First-principles data

hybrid DFT (HSE06) gives GaAlN2 (I-42d) a calculated band gap of 4.24 eV.
HSE06+D3(BJ) gives SnBiSe3 (R-3) a calculated band gap of 0.33 eV.
hybrid DFT (HSE06) gives Sc2MnS2Se2 (P1, no. 1) a calculated band gap of 2.78 eV.
HISS predicts that Ga3Sc2La (P4/mmm, no. 123) ((001) plane strained biaxially by +0.8%) has a calculated band gap of 0.00 eV.
As measured, RhLi (P-6m2) has a band gap of 0 eV (a metal, no gap). HISS gives RhLi (P-6m2, no. 187) a calculated band gap of 0.00 eV.
hybrid DFT (HSE06) gives V3MgN (Pm-3m, no. 221) a calculated band gap of 0.00 eV.
In experiments on Bi2GeO5 (orthorhombic, Cmc21), the optical gap is 3.35 eV (powder, nanostructure, from absorption edge near 370 nm, nanosheet microflowers, UV-vis diffuse reflectance). HISS predicts that Bi2GeO5 (Cmc21) has a calculated band gap of 4.34 eV.
DFT (r2SCAN) gives Al3In2PAs4 (I-4m2, no. 119) (pressure: 2 GPa) a calculated band gap of 1.55 eV.
BLYP predicts that BaMgAu (P-6m2) has a calculated band gap of 0.00 eV.
DFT (PBEsol) predicts that Al6P5As (C222, no. 21) (pressure: 2 GPa) has a calculated band gap of 1.28 eV.
HSE12 gives Al3AgNi2 (P4/mmm, no. 123) a calculated band gap of 0.00 eV.
HSE12 predicts that GaB2N3 (P3m1, no. 156) has a calculated band gap of 4.38 eV.
DFT (r2SCAN) predicts that Ru2N (Pnnm, no. 58) (lattice fixed to that of Ru2C) has a calculated band gap of 0.00 eV.
HSE12s+SOC predicts that Al3Cu2PtZr3 (P-62m, no. 189) has a calculated band gap of 0.00 eV.
hybrid DFT (HSE06) predicts that Hg5Cd2Te7 (R3m, no. 160) has a calculated band gap of 0.20 eV.
hybrid DFT (HSE06) predicts that AgPdRhTa (Pmmm, no. 47) has a calculated band gap of 0.00 eV.